In2SeS (P63mc), neutral Se vacancy (site 1 of 2), 48-atom cell
functional: HISS
calculated largest spacing between adjacent energy levels near the Fermi level: 1.377 eV
calculated gap between the highest occupied and lowest unoccupied levels: 1.377 eV

SnPb2MgS4 (P-1), Zn_Mg, substituted fraction x = 1/4
functional: hybrid DFT (HSE06)
remark: doubtful: the cells may differ in a second way, such as a distortion that only some of them made, so their differences needn't come from the stated change
calculated largest spacing between adjacent energy levels near the Fermi level: 1.704 eV
calculated gap between the highest occupied and lowest unoccupied levels: 1.704 eV

CdI2 (P-3m1), Zn_Cd (site 3 of 3), substituted fraction x = 1/12
functional: DD-RSH-CAM
calculated largest spacing between adjacent energy levels near the Fermi level: 3.817 eV
calculated gap between the highest occupied and lowest unoccupied levels: 3.817 eV
measured: CdI2 (4-layer polytype, P-3m1): band gap 2.93 eV (film, 250 nm, 295 K, optical absorption)

Zn6CdS7 (R3m)
functional: hybrid DFT (HSE06)
calculated largest spacing between adjacent energy levels near the Fermi level: 2.764 eV
calculated gap between the highest occupied and lowest unoccupied levels: 2.764 eV

In2CaAs2O7 (R32), S_O (2-fold site), S doping level: 3.57%
functional: hybrid DFT (HSE06)
calculated largest spacing between adjacent energy levels near the Fermi level: 3.526 eV
calculated gap between the highest occupied and lowest unoccupied levels: 3.526 eV

Sr2GeO4 (I4/mmm), Sr_i^{0}, simulation box of 35 atoms
functional: PBE0
remark: doubtful
calculated largest spacing between adjacent energy levels near the Fermi level: 3.247 eV

Zn2Sn2PAs3 (C2)
functional: rSCAN
calculated largest spacing between adjacent energy levels near the Fermi level: 0.507 eV
calculated gap between the highest occupied and lowest unoccupied levels: 0.507 eV

In2Ag2S3Se (C2)
functional: DD-RSH-CAM
calculated largest spacing between adjacent energy levels near the Fermi level: 1.746 eV
calculated gap between the highest occupied and lowest unoccupied levels: 1.746 eV